First-principles data

PBE gives NiCu3Al (space group R3m, rhombohedral) (using the AgCu3Al cell parameters) a resistivity times mean free path, ρλ (mean over directions) of 9.354 10⁻¹⁶ Ω m², a resistivity times mean free path, ρλ (in the basal plane) of 8.449 10⁻¹⁶ Ω m² and a resistivity times mean free path, ρλ (along c) of 11.90 10⁻¹⁶ Ω m². rSCAN gives Ba2LaIrO6 (space group R-3, rhombohedral) (-1.2% (0001) biaxial strain) a net magnetic moment of 0.20 μB per atom. MACE-MPA-0 (machine-learned potential) predicts that Si4GeSn3 (space group Cm, monoclinic) has a volume of 25.9 Å³ per atom. WC predicts that Zn5S3SeTe (space group Imm2, orthorhombic) (remark: doubtful) has a hole mass (harmonic mean over directions) of 0.478 m_e. LDA gives CsO3Cl (space group Pmn21) (+1.5% biaxial strain in the (100) plane) a volume of 17.2 Å³ per atom. When unstrained CsO3Cl (R3m) is measured, the volume is 19.67 Å³/atom (298 K, diffraction). PBE gives Li2PdIn (space group F-43m, cubic) (uniaxial strain ∥ [111]: -2%) a density of states at the Fermi level of 0.377 states/eV per atom, a mean Fermi velocity of 8.736 10⁵ m/s, an energy relative to the unstrained cell of 1.988 meV/atom and a uniaxial stress, positive in tension of -1.956 GPa. PBEsol gives NbP (space group Fm-3m) a formation energy of -0.69 eV per atom. LDA predicts that Hf2Sn2PtTe10 (space group P3m1) has a volume of 28.2 Å³ per atom. SevenNet-0 (machine-learned potential) predicts that Ge2ZrNbO6 (space group P4/mmm, tetragonal) has a formation energy of -1.91 eV per atom. LDA gives Ti2N2S (space group Cmc21, orthorhombic) a computed smallest direct gap of 1.503 eV. PBE gives Sr2FeO3F (space group P4/nmm) (+1% biaxial strain in the (001) plane, other dimensions held) a largest spin moment on one atom of 3.509 μB and a mean in-plane stress, positive in tension of 2.286 GPa. PBEsol predicts that SiO2 (space group I41/amd, tetragonal) (uniaxial strain ∥ [100]: -0.8%) has an energy relative to the unstrained cell of 0.784 meV/atom and a uniaxial stress, positive in tension of -3.552 GPa.